Computed values

BaLa<sub>2</sub>Pt (No. 166); PBEsol; formation enthalpy -0.49 eV/atom
La<sub>2</sub>Ir<sub>2</sub>ZnPd (No. 12); PBEsol; B<sub>0</sub> 140 GPa
InAl2GaAs2Sb2 (Cm); PET-OMat-S (machine-learned potential); Hill-averaged shear modulus G<sub>H</sub> 28.21 GPa; Young's modulus (Voigt–Reuss–Hill average) 71.32 GPa; maximum phonon frequency at Γ (simulation cell) 317.4 cm-1; formation energy referenced to the Cm phases of InAl<sub>3</sub>As<sub>2</sub>Sb<sub>2</sub> and InGa<sub>3</sub>As<sub>2</sub>Sb<sub>2</sub> -7.857 meV/atom; ν (Hill average) 0.264; calculated Vickers hardness (empirical relation) 4.260 GPa
Sr2SnO4 (Pbam), Ge substituting for Sn, 1 in 4; GW (G₀W₀@PBEsol); theoretical widest gap in the density of states around E<sub>F</sub> 3.917 eV; theoretical energy gap between occupied and unoccupied states 3.917 eV [measured: undoped Sr2SnO4 (Cmce): optical gap 4.6 eV (roughly, at an unstated temperature, by optical absorption)]
A15 Nb<sub>3</sub>Au, Ga dopant on an Au site, 1-in-8 replacement; SevenNet-l3i5 (machine-learned potential); energy of substitution -0.61 eV
Cs<sub>3</sub>CdH<sub>5</sub> (No. 140), Ga dopant on a Cd site, 1-in-4 replacement; PBEsol; theoretical widest gap in the density of states around E<sub>F</sub> 2.194 eV; theoretical energy gap between occupied and unoccupied states 0.000 eV
Sr<sub>2</sub>Pt<sub>4</sub>Al<sub>3</sub>Si (No. 21), neutral antisite Si on the Al sublattice (4-fold site), 30 atoms per supercell; PBEsol; density of states N(E) averaged over approximately E<sub>F</sub> ± 0.4 eV 0.505 states/eV per atom
Ra<sub>2</sub>ScSbO<sub>6</sub> (No. 225); HSE06; lattice constant a 8.299 Å
Co<sub>3</sub>Si (No. 194), vanadium dopant on a Co site, 1-in-18 replacement; r²SCAN; energy of substitution -0.79 eV
CrPt<sub>6</sub>In (No. 123), Nb dopant on a Cr site, 1-in-4 replacement; r2SCAN+rVV10 (remark: doubtful: it includes the strain energy of another functional's geometry); energy of substitution -2.28 eV
Mg<sub>4</sub>IrPdIn<sub>2</sub> (No. 187); MACE-MPA-0 (machine-learned potential); formation enthalpy -0.37 eV/atom
Mg<sub>2</sub>ZnCd<sub>2</sub>O<sub>5</sub> (No. 8); r2SCAN+D4 (remark: doubtful); directionally averaged hole effective mass (harmonic mean) 0.840 m_e